Simulation summary

GGA-PBE predicts that CsCrF3 [C2/m] has a net magnetic moment μ of 0.8 μ_B/atom.
GGA-PBE predicts that Mn1 P1 S3 [C2/m, monoclinic] (+3.6% shear, axes [010] and [100]) has a net magnetic moment μ of 0.0 μ_B/atom.
r²SCAN predicts that Co5 Ge3 Ni2 Si1 [P-6m2, hexagonal] (at 6 gigapascals) has a net magnetic moment μ of 0.4 μ_B/atom.
LDA predicts that CuCrS2 [R3m] (+2% biaxial strain in the (0001) plane) has a net magnetic moment μ of 0.8 μ_B/atom.
GGA-PBE gives the hafnium tungsten vanadium oxide Hf2WVO8 [C2/m, monoclinic] ((001) biaxial strain, ε = -1%) a net magnetic moment μ of 0.2 μ_B/atom.
LDA gives L10 NiFe (+0.5% [100] uniaxial strain) a net magnetic moment μ of 1.6 μ_B/atom. In experiments on unstrained Fe0.5Ni0.5 (alloy, Fm-3m), the saturation moment per atom is 1.65 μB (magnetisation).
GGA-PBE gives CoAg [R-3m] (at 3 GPa) a net magnetic moment μ of 0.9 μ_B/atom.
LDA predicts that the Co-Ni-Cu compound Co2NiCu [Cm, monoclinic] has a net magnetic moment μ of 0.9 μ_B/atom.